Within r²SCAN, Mn4NbS8 (Cm) is found to have a formation energy of -0.93 eV per atom.
Within GGA-PBE, Nb7Sb (Im-3m) is found to have a volume of 18.4 Å³ per atom.
B2 RuAl (Pm-3m) was studied in r²SCAN, where its formation energy equals -0.71 eV per atom. As measured, it has a formation enthalpy of -124.1 kJ/mol (powder, direct synthesis calorimetry).
hilgardite-1A (Ca2B5O9Cl·H2O) (P1) was studied in HSE, where its computed band gap equals 6.92 eV.
LiU3Sb5 (P63/mcm) was studied in r²SCAN+rVV10, where its volume equals 25.1 Å³ per atom.
Within HSE, NaMnPd2O6 (C2/m) is found to have a computed band gap of 2.35 eV.
CaAlPO (P4/nmm) was studied in r²SCAN, where its formation energy equals -1.52 eV per atom.
FeGa4N5 (I-4m2) was studied in r²SCAN+rVV10, where its density equals 5.96 g/cm³, its energy above competing phases equals 27 meV/atom and its cohesive energy equals 4.68 eV/atom.
Within GGA-PBE, CsZr2Se4 (P2/m) (non-spin-polarized) is found to have a volume of 32.2 Å³ per atom.
MnNb2O6 (R3) was studied in r²SCAN+U, where its largest atomic moment equals 4.16 μB, its magnetisation equals 0.00 T and its lead of parallel spins over the best other order equals -8 meV per magnetic atom.
CuAl2PN4 (Pmn21) was studied in HSE, where its computed band gap equals 3.90 eV.
NaAg(NO2)2 (Fdd2) was studied in r²SCAN, where its density equals 3.37 g/cm³, its energy above competing phases equals 143 meV/atom and its cohesive energy equals 3.66 eV/atom. Experimentally, NaAg(NO2)2 (Fdd2) has a density of 3.26 g/cm³ (II, 298 K).
RbAg4As2 (R-3m) was studied in r²SCAN, where its density equals 6.79 g/cm³, its energy above competing phases equals 73 meV/atom, its cohesive energy equals 2.71 eV/atom and its states at Fermi level equals 0.26 per eV per atom.
Within r²SCAN, CsPt4Si4 (I4/m) is found to have a density of 9.86 g/cm³, an energy above competing phases of 82 meV/atom, a cohesive energy of 5.26 eV/atom and a states at Fermi level of 0.23 per eV per atom.
Within r²SCAN, Ce2Mn8Al9 (R-3m) is found to have a largest atomic moment of 3.58 μB, a magnetisation of 0.92 T and a size of the spin polarisation at Fermi level of 40 %.
Within r²SCAN, LiH2PO4 (Fdd2) is found to have a computed band gap of 6.79 eV.